C4H8N2O3 in No. 4 by r2SCAN+rVV10 -> B/G 2.10, compressional wave velocity 5.24 km s⁻¹, transverse wave speed c_T 2.83 km s⁻¹, Debye-averaged speed of sound 3.16 km s⁻¹, T_Debye 474 K, minimal lattice thermal conductivity (k_min) 1.5 W/mK
AlNi7Sb2P2 in No. 139 by r²SCAN -> orbital-resolved DOS at E_F for Ni 3d (eV⁻¹ per Ni atom) 0.24, orbital-resolved DOS at E_F for Al 3p (eV⁻¹ per Al atom) 0.091, orbital-resolved DOS at E_F for Sb 5s (eV⁻¹ per Sb atom) 0.060, orbital-resolved DOS at E_F for Sb 5p (eV⁻¹ per Sb atom) 0.31, orbital-resolved DOS at E_F for P 3p (eV⁻¹ per P atom) 0.22
C6H26As2Mn3N8S6 in P-1 by r2SCAN+rVV10 shifted to the HSE06 gap -> photon energy at which the direct absorption coefficient reaches 1 μm⁻¹ 3.33 eV, calculated onset energy in excess of the band gap E_g 0.38 eV, photon energy at which the direct absorption coefficient reaches 10 μm⁻¹ 4.08 eV, direct optical absorption coefficient α at λ = 589 nm 0.00 per μm, ideal PCE at 0.5 μm absorber thickness (direct transitions only) 1.9 %
Bi2Mg2Yb in No. 164 by HSE06 -> calculated E_g (direct) 0.83 eV, calculated band-gap energy (incl. SOC) 0.23 eV, calculated smallest same-k valence-to-conduction gap with SOC 0.28 eV; vs experimental value: band gap 0.3 eV (powder, thermal gap from Arrhenius fit of intrinsic resistivity)
Mn7C3 in Pnma by r²SCAN -> orbital-resolved DOS at E_F for Mn 3d (eV⁻¹ per Mn atom) 0.61, orbital-resolved DOS at E_F for C 2p (eV⁻¹ per C atom) 0.16
Cr3MnCu2O8 in No. 166 by r2SCAN+U -> net spin moment 0.8 μB/atom
Ga2Pt8Nb in No. 12 by r²SCAN -> cell volume per atom 15 Å^3/atom
C10H14CoN8O2 in No. 2 by r2SCAN+rVV10 -> V_zz at the Co nucleus -12.3 ×10²¹ V/m², electric field gradient asymmetry η at the cobalt nucleus 0.60, size of the Co NMR quadrupolar coupling C_Q 125 MHz, frequency of the uppermost Co NQR line 25.8 MHz, V_zz at the O nucleus -11.4 ×10²¹ V/m², electric field gradient asymmetry η at the oxygen nucleus 0.74
Ti2CSe in No. 194 by r²SCAN -> V_zz at the Ti nucleus 1.12 ×10²¹ V/m², electric field gradient asymmetry η at the titanium nucleus 0.00, size of the Ti NMR quadrupolar coupling C_Q 6.70 MHz, frequency of the uppermost Ti NQR line 1.44 MHz, V_zz at the C nucleus 0.29 ×10²¹ V/m², electric field gradient asymmetry η at the carbon nucleus 0.00
Na3NiOs2O9 in P-3m1 by r2SCAN+U -> net spin moment 0.0 μB/atom
Mg5EuSb4 in No. 164 by r2SCAN+rVV10 -> first-neighbor distance r(Mg–Sb) 2.83 Å, first-neighbor distance r(Eu–Sb) 3.30 Å
Pd9Cr2Te in No. 123 by r²SCAN -> magnitude of the Cr spin magnetic moment with spin-orbit coupling 3.41 Bohr magnetons